Calculated properties

DFT (LDA) predicts that TiGe (P2_13) has a D(E) averaged from about 0.2 eV below to about 0.2 eV above EF of 0.997 states/eV per atom.

DFT-PBEsol predicts that FeCd2Al3Ga3 (P-62m) has a calculated density of 6.206 g cm⁻³, an average distance from each atom to its closest neighbor of 2.561 Å, a unit-cell edge length a of 7.303 Å, a c-axis length of 3.307 Å and a mean distance d_avg of the 9 nearest atoms from the Cd site of 2.866 Å.

DFT-PBEsol gives YFeGa (P4/nmm) a calculated density of 6.484 g cm⁻³, an average distance from each atom to its closest neighbor of 2.544 Å, a unit-cell edge length a of 4.183 Å, a c-axis length of 6.278 Å and a mean distance d_avg of the 4 nearest atoms from the Ga site of 2.412 Å.

WC+SOC predicts that antifluorite Mg2Pb (remark: doubtful) has a D(E) averaged from about 0.2 eV below to about 0.2 eV above EF of 0.149 states/eV per atom.

Experiment gives C12H14N4O2 (P21/c) at ambient pressure a volume of 9.33 Å³/atom (288 K, diffraction). HSE06+D3 predicts that C12H14N4O2 (P2_1/c) (at 3 GPa) has a volume of 7.7 Å3/atom.

hybrid DFT (HSE06) predicts that PtCu (P2_13) has a volume of 13.9 Å3/atom.

PET-MAD-S 1.6 (machine-learned potential) predicts that Cs2Sc2Bi2S (I4/mmm) has an incompressibility of 20 GPa.

HISS gives Mn2Hf2CSi2 (I4/mmm) (spins alternating (001) planes) (remark: doubtful: it includes the strain energy of another functional's geometry) a total energy relative to the ferromagnetically initialized calculation of -28.36 meV per Mn atom.

MACE-MPA-0 (machine-learned potential) gives MnGe3S2Te2 (R-3m) (remark: without LO-TO splitting) a highest Γ-point phonon frequency of 216 1/cm.

DFT-PBEsol predicts that RbMgBiCl6 (P312) (at 3 GPa) has a computed E_gap of 3.78 eV.

In the lab, unstrained USb2 (P4/nmm) shows a volume of 26.59 Å³/atom (diffraction). DFT-PBEsol predicts that USb2 (P4/nmm) (+1% uniaxial strain along [100]) has a volume of 25.7 Å3/atom.

SOGGA gives PdCuSn (P4/nmm) a formation energy of -0.30 eV per atom.

hybrid DFT (HSE06) gives Fe4CoMn3 (P4/mmm) (remark: doubtful) a volume of 13.9 Å3/atom.

HSE06+D3 gives C12H12N2O2 (P-1) (at 3 GPa) a calculated density of 1.631 g cm⁻³, an average distance from each atom to its closest neighbor of 1.142 Å and an average O-site bond length (first coordination sphere) of 1.242 Å.

hybrid DFT (HSE06) gives LiYbO2 (I4_1/amd) (remark: 4f levels left out) a computed E_gap of 6.27 eV.

MACE-MPA-0+D3(BJ) (machine-learned potential) gives Cu2ZnIn2Se5 (Cm) (on the lattice of Cu2CdIn2Se5) a G_Hill of 19.51 GPa, an aggregate Young's modulus Y (VRH) of 51.39 GPa, a polycrystalline Poisson's ratio ν (Hill average) of 0.317, a vL (polycrystal) of 3.680 km s⁻¹, a shear sound speed (polycrystalline) of 1.904 km s⁻¹ and a ΘD (elastic) of 216.4 K.